{"formula": "MgCrRh4Ga2", "sg": "P4/mmm, #123", "xc": "MS-PBEl", "density of states within about 0.4 eV of the Fermi level [states/eV per atom]": 0.368, "largest spin moment on one atom [μB]": 2.547}
{"formula": "MgH12TeO9", "sg": "R3", "xc": "MACE-MPA-0 (machine-learned potential)", "formation energy [eV/atom]": -1.37}
{"formula": "Fe2CoAlC", "sg": "P4/mmm", "case": "at 3 GPa", "xc": "rev-vdW-DF2+SOC", "density of states within about 0.2 eV of the Fermi level [states/eV per atom]": 0.969, "largest spin moment on one atom [μB]": 0.525, "largest orbital moment on one atom, in size [μB]": 0.007}
{"formula": "Mg2Ni2Si3", "sg": "C2/m", "xc": "GAM", "density of states within about 0.2 eV of the Fermi level [states/eV per atom]": 0.282}
{"formula": "PtPd6Ag", "sg": "P4/mmm, #123", "xc": "EAM (force field)", "lowest optical phonon at the zone centre (negative if imaginary) [cm⁻¹]": 86.20}
{"formula": "BaB2HfO6", "sg": "R-3", "xc": "PBEsol", "volume [Å³/atom]": 12.8, "experiment": "BaB2HfO6 (R3c): volume 13.00 Å³/atom (295 K, diffraction)"}
{"formula": "TaCo4Cu", "sg": "F-43m, #216", "case": "+3% (001) biaxial strain", "xc": "EAM (force field)", "volume [Å³/atom]": 12.7}
{"formula": "Cs2Rb2HgSb2", "sg": "R-3m, #166", "case": "at the lattice parameters of Cs2K2HgSb2", "xc": "PBEsol", "bulk modulus [GPa]": 14}
{"formula": "Y2CuGe6", "sg": "Amm2", "case": "-1% uniaxial strain along [010]", "xc": "PBEsol", "volume [Å³/atom]": 18.8}
{"formula": "indium sesquioxide (In2O3)", "sg": "Cmc21, #36", "case": "-3% (001) biaxial strain", "xc": "r2SCAN+rVV10", "remark": "doubtful", "hole mass (harmonic mean over directions) [m_e]": 1.766}
{"formula": "BaIn2O4", "sg": "R-3m, #166", "case": "sheared by +5.4% between the [1-100] and [11-20] axes", "xc": "r2SCAN+D3(BJ)", "electron effective mass [m_e]": 0.41}
{"formula": "Sn2Pb7Si", "sg": "Cm, #8", "case": "pressurized to 2 GPa", "xc": "r2SCAN", "density of states within about 0.2 eV of the Fermi level [states/eV per atom]": 0.174}
{"formula": "ZnY2GeN4", "sg": "I-42m, #121", "xc": "GW (G0W0 from r2SCAN)", "calculated band gap [eV]": 1.69}
{"formula": "Ag4SnSb", "sg": "P4mm, #99", "xc": "LDA", "formation energy [eV/atom]": 0.00}
{"formula": "CmPt2", "sg": "Fd-3m, #227", "case": "pressurized to 6 GPa", "xc": "PBEsol", "lattice constant a [Å]": 7.552, "density [g/cm³]": 19.66, "mean distance to the nearest neighbour [Å]": 2.824, "shortest distance from Cm to its first shell of neighbours [Å]": 3.131, "longest distance from Cm to its first shell of neighbours [Å]": 3.270, "change in volume [%]": -3.017}
{"formula": "InGeSb", "sg": "Cm, #8", "xc": "PET-OMat-S (machine-learned potential)", "formation energy [eV/atom]": 0.11}
{"formula": "rock-salt indium monoarsenide", "xc": "PBEsol", "density of states within about 0.2 eV of the Fermi level [states/eV per atom]": 0.559, "mean Fermi velocity [10⁵ m/s]": 8.692}
{"formula": "NiCd6", "sg": "R-3m, #166", "case": "at the lattice parameters of NiAg6", "xc": "PBEsol", "density of states within about 0.2 eV of the Fermi level [states/eV per atom]": 0.213}
{"formula": "Pt8SeS7", "sg": "P1, #1", "case": "-0.8% uniaxial strain parallel to [010]", "xc": "GFN1-xTB (tight binding)", "energy relative to the unstrained cell [meV/atom]": 0.158, "uniaxial stress, positive in tension [GPa]": -0.311}
{"formula": "Mo2Re2S3Te5", "sg": "P3m1, #156", "case": "pressurized to 2 GPa", "xc": "HSE03", "calculated band gap [eV]": 0.00}
{"formula": "VI5", "sg": "P-1, #2", "case": "pressurized to 6 GPa", "xc": "PBEsol+DMFT", "calculated band gap [eV]": 0.00}
{"formula": "Ru3AgCu2", "sg": "P3m1, #156", "xc": "mBEEF", "density of states within about 0.2 eV of the Fermi level [states/eV per atom]": 1.001}
{"formula": "Ba4SnGe3O12", "sg": "P1, #1", "xc": "PET-OMAD-S (machine-learned potential)", "volume [Å³/atom]": 17.2}
{"formula": "BeZnTe2", "sg": "P-4m2, #115", "xc": "PBEsol", "remark": "without LO-TO splitting", "highest zone-center phonon [cm-1]": 472}
{"formula": "BAl6As6Sb", "sg": "R3m, #160", "xc": "MACE-MPA-0 (machine-learned potential)", "lowest optical phonon at the zone centre (negative if imaginary) [cm⁻¹]": 32.77}
{"formula": "YZr2Rh4Zn", "sg": "R-3m, #166", "xc": "r2SCAN", "formation energy [eV/atom]": -0.80}
{"formula": "Ti2TaNbCo2Al10", "sg": "I4/mmm, #139", "xc": "r2SCAN", "bulk modulus [GPa]": 139}
{"formula": "CoIn2GeO6", "sg": "R3, #146", "xc": "r2SCAN", "lattice constant a [Å]": 5.275, "lattice constant c [Å]": 13.88, "density [g/cm³]": 6.813, "mean distance to the nearest neighbour [Å]": 1.969}
{"formula": "SrPbBi2", "sg": "P4/mmm, #123", "xc": "r2SCAN+SOC", "density of states within about 0.2 eV of the Fermi level [states/eV per atom]": 0.486, "mean Fermi velocity [10⁵ m/s]": 6.355}
{"formula": "Cr4MoN3", "sg": "P63/mmc, #194", "xc": "LAK", "remark": "doubtful: it includes the strain energy of another functional's geometry", "formation energy [eV/atom]": -0.36}
{"formula": "In2Al2NP3", "sg": "Pmm2, #25", "xc": "HSE06", "calculated band gap [eV]": 0.87}
{"formula": "Si2H4O2SSe", "sg": "Pc, #7", "xc": "r2SCAN+rVV10", "volume [Å³/atom]": 14.0}